hybrid DFT (HSE06) gives monoclinic Li$_{2}$NiO$_{3}$ (No. 12) a calculated least direct gap of 3.17 eV.

Measurements on Zn3N2 (Ia-3) find an optical gap of 1.28 eV (film, optical transmission). hybrid DFT (HSE06) predicts that cubic Zn$_{3}$N$_{2}$ has a calculated least direct gap of 0.96 eV.

In the lab, Bi2Se3 (R-3m) shows a band gap of 0.3 eV (298 K). In the lab, Bi2Se3 (tetradymite, R-3m) shows a band gap of 0.27 eV (298 K). hybrid DFT (HSE06) gives monoclinic Bi$_{2}$Se$_{3}$ (No. 12) a calculated least direct gap of 0.88 eV and a calculated band gap with spin-orbit coupling of 0.57 eV.

hybrid DFT (HSE06) predicts that ZnZrNb2O8 (P2/c) has a calculated least direct gap of 5.01 eV.

hybrid DFT (HSE06) predicts that orthorhombic BaB$_{2}$Se$_{6}$ (No. 64) has a calculated least direct gap of 2.63 eV.

DFT (r2SCAN) predicts that hexagonal MnInO$_{3}$ (No. 194) has a calculated least direct gap of 0.91 eV and a calculated band gap with spin-orbit coupling of 0.65 eV.

hybrid DFT (HSE06) gives LaSbO4 (P21/c) a calculated least direct gap of 4.97 eV.

hybrid DFT (HSE06) gives Ag2HgSnSeS3 (Cm) a calculated least direct gap of 0.80 eV and a calculated band gap with spin-orbit coupling of 0.80 eV.

hybrid DFT (HSE06) predicts that triclinic Zn$_{3}$NiSn$_{4}$P$_{16}$O$_{48}$ (No. 1) has a calculated least direct gap of 4.23 eV.

hybrid DFT (HSE06) predicts that orthorhombic Cs$_{2}$Pd$_{3}$S$_{4}$ (No. 69) has a calculated least direct gap of 2.48 eV.

HSE06+D3 predicts that monoclinic CuAlTeSe (No. 9) has a calculated least direct gap of 2.41 eV, a calculated band gap with spin-orbit coupling of 2.30 eV, a density of 5.25 g/cm³ and an energy above competing phases of 16 meV/atom.

Measurements on Zn2TaN3 (alloy, P63mc) find a band gap of 2.4 eV (film, UV-Vis absorption). hybrid DFT (HSE06) gives Zn2TaN3 (Cmc21) a calculated least direct gap of 3.58 eV and a calculated band gap with spin-orbit coupling of 3.45 eV.

hybrid DFT (HSE06) gives CeHf3O8 (P-1) a calculated least direct gap of 3.94 eV.

hybrid DFT (HSE06) gives cubic K$_{3}$TaSe$_{4}$ (No. 217) a calculated least direct gap of 2.81 eV.

hybrid DFT (HSE06) gives hexagonal SiP$_{2}$O$_{7}$ (No. 176) a calculated least direct gap of 8.22 eV.

hybrid DFT (HSE06) predicts that β-Gd$_{2}$B$_{4}$O$_{9}$ has a calculated least direct gap of 7.27 eV.

hybrid DFT (HSE06) predicts that SrTb2O4 (Pnma) (remark: 4f levels left out) has a calculated least direct gap of 5.16 eV.

hybrid DFT (HSE06) gives PrBi7Ti6O24 (P1) (remark: 4f levels left out) a calculated least direct gap of 4.09 eV and a calculated band gap with spin-orbit coupling of 3.72 eV.

hybrid DFT (HSE06) gives orthorhombic Al$_{10}$Ge$_{2}$O$_{19}$ (No. 36) a calculated least direct gap of 4.25 eV, a calculated band gap with spin-orbit coupling of 4.20 eV, a density of 3.45 g/cm³ and an energy above competing phases of 54 meV/atom.

Experiment gives Mg2GeO4 (spinel, Fd-3m) an optical gap of 5.1 eV (film, spectroscopic ellipsometry). hybrid DFT (HSE06) gives γ-Mg$_{2}$GeO$_{4}$ a calculated least direct gap of 5.28 eV.

hybrid DFT (HSE06) predicts that triclinic In$_{24}$ReAs$_{7}$Se$_{24}$ (No. 1) has a calculated least direct gap of 0.95 eV.

hybrid DFT (HSE06) predicts that β-SrCN$_{2}$ (No. 166) has a calculated least direct gap of 5.36 eV and a calculated band gap with spin-orbit coupling of 4.37 eV.

DFT (r2SCAN) predicts that monoclinic VP$_{4}$ (No. 15) has a calculated least direct gap of 0.56 eV.

hybrid DFT (HSE06) predicts that monoclinic BaGeS$_{3}$ (No. 14) has a calculated least direct gap of 3.62 eV.

When LaZnAsO (P4/nmm) is measured, the band gap is 1.5 eV (tetragonal ZrCuSiAs-type, quoted from earlier work) and the optical gap is 1.5 eV (direct allowed; weak absorption tail below 3 eV, assigned with bulk data and calculations, optical absorption). hybrid DFT (HSE06) predicts that ZrCuSiAs-type LaZnAsO (P4/nmm) has a calculated least direct gap of 1.35 eV, a calculated band gap with spin-orbit coupling of 1.24 eV, a density of 6.41 g/cm³ and an energy above competing phases of -119 meV/atom.

hybrid DFT (HSE06) gives orthorhombic ScOI (No. 59) a calculated least direct gap of 3.36 eV.

hybrid DFT (HSE06) gives Ag2HgGeTe4 (I-42m) a calculated least direct gap of 0.23 eV and a calculated band gap with spin-orbit coupling of 0.00 eV.

hybrid DFT (HSE06) gives rhombohedral Mg$_{3}$Ga$_{2}$Se$_{6}$ (No. 146) a calculated least direct gap of 2.40 eV.

hybrid DFT (HSE06) predicts that ZrSnO4 (Cmmm) has a calculated least direct gap of 3.94 eV.

hybrid DFT (HSE06) gives SrNdAlO4 (Cmcm) (remark: 4f levels left out) a calculated least direct gap of 4.59 eV.

hybrid DFT (HSE06) predicts that NaZnPO4 (P21/c) has a calculated least direct gap of 5.96 eV.

hybrid DFT (HSE06) predicts that orthorhombic LiSH (No. 54) has a calculated least direct gap of 4.64 eV.